DFT results

- NaCu7O4 (sodium copper oxide) (C2/m), Cl atom occupying an O lattice site (Cl_{O}) (4-fold site), 1-in-8 replacement: PBE+rVV10L (remark: doubtful: the moment doesn't fit the electron count, so bands are partly filled on this k-mesh) total spin moment m_s of the cell 0.625 Bohr magnetons, max. atomic spin moment m_s 0.078 Bohr magnetons
- ordered Ge0.75Si0.25 (Cm): PBEsol E_f 0.03 eV atom⁻¹
- Pb4SnSe5 (lead tin selenide) (I4/mmm), (100)-oriented surface, slab thickness = 4.3 Å: PBEsol electron affinity χ 3.37 eV
- CoFe (P-6m2), (11-20) surface, 7.5 Å film: r²SCAN magnetization M 2.43 μ_B/atom
- ordered In0.5Ga0.5Te0.5Se0.5 (P2/m): LDA DOS near E_F (about ±0.4 eV) 0.394 states/eV per atom
- ScNbPS2 (R3m), free-standing 2D crystal, 3-layer-thick film: PBE DOS near E_F (about ±0.2 eV) 0.442 states/eV per atom
- ordered In0.5Ga0.5AlO3 (Cm), neutral O vacancy (V_{O}) (site 2 of 6), supercell size: 30 atoms, reference: pure elements: PBE+D3(BJ) (remark: doubtful: it includes the strain energy of another functional's geometry) energy of formation 5.73 eV
- Rb2PdC2 (rubidium palladium carbide) (P-3m1), (11-20)-oriented surface, slab thickness = 5.3 Å: PBE E_vac − E_VBM 1.52 eV
- PbS (P63mc), Sb substituting for S, 1 in 18: rev-vdW-DF2 unit-cell edge length a 4.114 angstrom, c-axis length 7.443 angstrom, avg. dopant–NN distance (6 neighbors) 3.092 angstrom, atomic volume change ΔΩ/Ω_0 0.188 %
- HfSnS4 (hafnium tin sulfide), Cl atom occupying a S lattice site (Cl_{S}) (next to 2 Hf and 1 Sn) in a sheet, 6.25% Cl substitution: PBEsol work function Φ 5.60 eV
- ordered Sn0.5Si0.25Ge0.25O2 (Cmmm): PBEsol calculated band gap 1.43 eV
- Ge2SiCN4O2 (P1): r²SCAN m_e* 0.55 mₑ
- IrTe2 (Pa-3), neutral Te-on-Ir antisite, 24-atom cell: PBE DOS near E_F (about ±0.4 eV) 0.595 states/eV per atom
- ordered Mg0.5Zn0.5O (P-6m2), Cu atom occupying a Mg lattice site (Cu_{Mg}), 1-in-8 replacement: HSE06 calculated widest band gap in the vicinity of the Fermi level 3.002 eV, calculated gap between the highest occupied and lowest unoccupied levels 3.002 eV, total spin moment m_s of the cell 1 Bohr magnetons, max. atomic spin moment m_s 0.754 Bohr magnetons; vs measured: Mg0.5Zn0.5O (alloy): band gap 4.5 eV (film, metastable solid solution)
- MnS (R-3m), neutral H interstitial, 28-atom cell: HSE06 calculated widest band gap in the vicinity of the Fermi level 2.376 eV, calculated gap between the highest occupied and lowest unoccupied levels 2.376 eV, total spin moment m_s of the cell 1 Bohr magnetons, max. atomic spin moment m_s 4.398 Bohr magnetons
- ZrTaS2Se2 (Pm): LDA DOS near E_F (about ±0.2 eV) 0.385 states/eV per atom
- wurtzite ZnS (P63mc), (10-10) surface, 10.0 Å film: PBE E_vac − E_VBM 6.01 eV; vs measured: ZnS (phase not stated): ionisation energy 7.5 eV
- Mg4InSb (magnesium indium antimonide) (R-3m): PBEsol DOS near E_F (about ±0.4 eV) 0.225 states/eV per atom
- LiRh2Si2 (lithium rhodium silicide) (P4/mbm), In atom occupying a Si lattice site (In_{Si}), 1-in-12 replacement: r²SCAN DOS near E_F (about ±0.4 eV) 0.237 states/eV per atom
- In2Al2AsPBi2 (Cmm2): PBEsol ρ 5.784 g/cm³, average nearest-neighbour interatomic distance 2.560 angstrom, mean separation ⟨d⟩ between arsenic and its 4 closest neighbors 2.597 angstrom, mean separation ⟨d⟩ between phosphorus and its 4 closest neighbors 2.523 angstrom
- wurtzite-stannite Cu2CdGeS4 (Pmn21), Cl substituting for S (site 2 of 3), 1 in 16: PW91 (remark: doubtful: it includes the strain energy of another functional's geometry) substitutional energy 0.30 eV
- CaCd2As2 (calcium cadmium arsenide) (P-3m1), neutral Cd self-interstitial (Cd_{i}), 30-atom supercell: LDA calculated gap between the highest occupied and lowest unoccupied levels 0.000 eV
- GaZnInO4 (gallium zinc indium oxide) (R3m), N atom occupying an O lattice site (N_{O}) (next to 1 Ga and 3 In), 1-in-16 replacement: PBEsol substitutional energy 5.00 eV
- tungsten digermanide (WGe2) (I4/mmm), neutral Ge vacancy (V_{Ge}), 27-atom supercell: PBE DOS near E_F (about ±0.4 eV) 0.386 states/eV per atom
- Re3Ir (I4/mmm): PBE calculated band gap 0.00 eV
- A-type lanthanum oxide: HSE06 calculated lowest direct bandgap 5.405 eV; vs measured: La2O3 (C-form, Ia-3): optical gap 5.6 eV (film, onset of strong absorption, UV absorption edge)
- ordered TiSTe0.25Se0.75 (P3m1), free-standing 2D crystal, thickness 1 layer: MACE-MPA-0 (machine-learned potential) (remark: doubtful: it includes the strain energy of another functional's geometry) E_f -1.16 eV atom⁻¹
- hexagonal tungsten carbide, neutral interstitial B (B_{i}), 36-atom simulation cell, -1.5% equibiaxial strain parallel to (0001): PBEsol displacement d_max of the most displaced host atom 0.060 angstrom
- face-centered cubic cobalt(110) slab, slab thickness = 7.5 Å: PBE work function Φ 4.36 eV; vs measured: Co (fcc, Fm-3m): work function 5 eV
- Ru2GeSi (P21): r²SCAN calculated band gap 0.21 eV; vs measured: RuSi0.5Ge0.5 (alloy, P213): band gap 0.2 eV (electrical transport)
- NaAlSi (sodium aluminum silicide) (P4/nmm), (100)-oriented surface, slab thickness = 8.2 Å: PBE+D3(BJ) (remark: doubtful: the gap is so narrow that the bands may be crossed or inverted) calculated lowest direct bandgap 0.128 eV
- MnVP2 (Pmn21), (010) surface, 15.8 Å film: PBE (remark: doubtful) DOS near E_F (about ±0.2 eV) 0.820 states/eV per atom